GGA-PBEsol run on ScTlSe2 [R-3m] finished: calculated band-gap energy = 0.3 eV
BLYP run on ordered InAl₀.₅Ga₀.₅NAs [No. 25], 2 + 2 superlattice finished: density of states within about 0.4 eV of the Fermi energy = 0.242 states/eV per atom
MS2 run on Sb₂SeTe₂, 2D sheet (remark: doubtful) finished: ionization energy = 5.5 eV
r²SCAN run on MoTe₂, 2D sheet (remark: doubtful: it includes the strain energy of another functional's geometry) finished: E_form = -0.3 eV/atom
LAK run on TiPtSi₂ [No. 31] finished: density of states within about 0.4 eV of the Fermi energy = 0.343 states/eV per atom
r²SCAN+D3(BJ)-ATM run on ScYInGaN₄ [No. 160], 1 + 1 superlattice (remark: doubtful: it includes the strain energy of another functional's geometry) finished: E_form = -1.0 eV/atom
DFT-LDA run on GeC, 2D sheet, two layers, parallel, C over C finished: calculated lowest direct band-gap energy E_dir = 1.290 eV
HSE06@PBE run on ordered In₀.₇₅Ga₀.₂₅Te₀.₅S₀.₅ [No. 156] finished: calculated band-gap energy = 1.0 eV
optB86b-vdW run on HfSTe, 2D sheet, two layers, turned 180°, S over S (remark: doubtful) finished: vacuum work function = 4.8 eV
GW (G₀W₀@PBE) run on GaAlN2 [P3m1] finished: calculated band-gap energy = 4.5 eV
GGA-PBEsol run on In₂AlN₃ [No. 156] finished: volume = 14 A^3/atom
r²SCAN run on WO₂, 2D sheet finished: calculated band-gap energy = 1.5 eV
GGA-PBE run on ordered Cd₀.₅Mg₀.₂₅Zn₀.₂₅Se₀.₂₅Te₀.₇₅ [No. 6], 1 + 1 superlattice finished: theoretical density = 4.994 g cm⁻³, mean distance to the closest neighbouring atom = 2.674 Å, lattice parameter a = 6.353 Å, lattice constant b = 4.506 Å, lattice parameter c = 9.016 Å, β (conventional cell) = 90.07 deg
GGA-PBEsol run on half-Heusler HfPdSn [F-43m] finished: volume = 21 A^3/atom; vs measured: volume 20.83 Å³/atom (diffraction)
GGA-PBE run on Ta3AsP2 [Imm2] finished: E_form = -0.8 eV/atom
GGA-PBE run on MnFeCo [I4mm] finished: net magnetic moment μ = 2.1 μB per atom
EAM (force field) run on CoPtNi2 [P2/m] finished: G_VRH = 65.42 GPa, polycrystalline Young's modulus (Hill) = 177.0 GPa
GGA-PBE run on Cu₄CoNiSn₂ [No. 38], 1 + 1 superlattice finished: theoretical density = 9.107 g cm⁻³, mean distance to the closest neighbouring atom = 2.577 Å, lattice parameter a = 4.321 Å, lattice constant b = 5.354 Å, lattice parameter c = 9.603 Å, average distance between Ni and its 12 nearest neighbours = 2.691 Å
MACE-MPA-0 (machine-learned potential) run on La₃Sc [No. 44] finished: volume = 34 A^3/atom
GGA-PBE run on rhombohedral Sb (remark: doubtful: the k-mesh, or the interpolation on it, may be too coarse) finished: density of states within about 0.4 eV of the Fermi energy = 0.170 states/eV per atom
PBE0@PBE run on ordered AgTa₀.₅Nb₀.₅O₃ [No. 148], 1 + 1 superlattice finished: calculated band-gap energy = 4.3 eV
PBE+D3(BJ) run on In₃NPSb [No. 156] finished: density of states within about 0.4 eV of the Fermi energy = 0.211 states/eV per atom
GGA-PBEsol run on V₂CP MAX phase [No. 194] finished: E_form = -0.8 eV/atom
PBE0@PBE run on AlBP₂ [No. 156] finished: calculated band-gap energy = 1.7 eV
PET-OMat-S (machine-learned potential) run on TiVMo2N4 [P-6m2], 2 + 2 superlattice finished: E_form = -1.0 eV/atom
GGA-PBEsol run on Ti2AlSb [Pmmm] finished: density of states within about 0.4 eV of the Fermi energy = 0.801 states/eV per atom
GW (G₀W₀@PBE) run on WS₂ [No. 194] finished: calculated band-gap energy = 1.3 eV; vs measured: band gap 1.4 eV (layered van der Waals crystal, 300 K, ionic liquid-gated ambipolar transistor transfer curves)
r²SCAN+rVV10 run on LaYNi2C4 [Pmm2], 1 + 1 superlattice finished: density of states within about 0.4 eV of the Fermi energy = 0.340 states/eV per atom
DFT-LDA run on CaPbSn₂F₄I₄ [No. 99], 1 + 1 superlattice finished: bulk modulus B = 32 GPa
PBE+D3(BJ) run on HfSe₂, 2D sheet, two layers, turned 180°, Se over Hf finished: interlayer binding energy of the bilayer = 0.381 J/m^2
r²SCAN run on K2TeCl6 [Fm-3m] finished: E_form = -1.4 eV/atom
GGA-PBE run on Ga₃As₂Bi [No. 119] finished: volume = 27 A^3/atom